Computed values

According to HSE06 hybrid DFT, ordered Al0.5In0.5GaS2Se in P1 (+0.8% uniaxial strain along [010]) has a longest center-to-vertex distance in the Se coordination polyhedron of 2.502 Å and a mean transverse strain ε_trans of -0.163 %.

According to r2SCAN meta-GGA, Al5P3BiSb in R3m (remark: without LO-TO splitting) has a highest-frequency Γ mode without LO–TO splitting of 443 cm^-1.

According to WC, MgCN2 in R-3m (-1% biaxial strain in the (0001) plane) has a strain-induced change in total energy of 1.389 meV/atom and a mean in-plane stress σ_∥ (positive = tensile) of -1.802 GPa.

According to r2SCAN meta-GGA, YAu5 in F-43m has a Poisson's ratio (Hill) of 0.413, an aggregate compressional wave velocity V_P of 3.288 km s⁻¹, a polycrystalline transverse sound velocity of 1.265 km s⁻¹ and a Debye temperature from elastic constants of 158.8 K.

At the MACE-MPA-0 (machine-learned potential) level, Ti2TaRe3 in P3m1 shows a frequency of the lowest Γ-point optical mode (negative values denote imaginary frequencies) of 122.1 cm^-1.

According to HSE06 hybrid DFT, L12 TaIr3 in Pm-3m (at 8 GPa) has a frequency of the lowest Γ-point optical mode (negative values denote imaginary frequencies) of 137.2 cm^-1.

According to vdW-DF3-opt2, ordered RbAgSe0.5Te0.5 in P-6m2 has an elastic constant C44 of 13.69 GPa, a Poisson's ratio (Hill) of 0.264, an aggregate compressional wave velocity V_P of 3.080 km s⁻¹, a polycrystalline transverse sound velocity of 1.744 km s⁻¹ and a Debye temperature from elastic constants of 182.7 K.

According to HSE06+D3(BJ), vulcanite copper(II) telluride in Pmmn (+3% biaxial strain in the (001) plane) has an electronic density of states near the Fermi level (within about 0.2 eV) of 0.344 states/eV per atom, an average v_F of 7.260 10⁵ m/s and a mean in-plane stress σ_∥ (positive = tensile) of 3.082 GPa.

According to MACE-MPA-0 (machine-learned potential), Co2Pt2IrAl in P4mm (on the lattice of Co2Pt2NiAl) has a frequency of the lowest Γ-point optical mode (negative values denote imaginary frequencies) of 80.03 cm^-1.

At the GGA-PBEsol level, TaW2Nb2 in I4/mmm shows an incompressibility of 237 GPa.

According to r2SCAN meta-GGA, AuPdIn in C2/m has an electronic density of states near the Fermi level (within about 0.2 eV) of 0.354 states/eV per atom, a Drude ħω_p (rms average over x, y and z) of 7.458 eV and a direction-averaged ρλ of 9.284 10⁻¹⁶ Ω m².

At the PET-OMAD-S (machine-learned potential) level, SrZn5 in F-43m shows a cell volume per atom of 18.1 Å³ per atom. In the lab, SrZn5 (Pnma) shows a volume of 19.59 Å³/atom (diffraction).

According to GGA-PBEsol, Ca4TeSIBr in P2/m has a cell volume per atom of 27.8 Å³ per atom.

According to r2SCAN meta-GGA, ordered Mg0.25Cd0.5Hg0.25Te in Amm2 has an orientationally averaged effective hole mass (harmonic average) of 0.207 mₑ.

According to DFT-LDA, Y2Mn2IrRuGe4 in C222 has a magnetic moment of 0.57 Bohr magnetons per atom.

According to DFT-LDA, ordered Hg0.2Mg0.8S0.2Se0.8 in R3m has an average electron effective mass of 0.11 mₑ.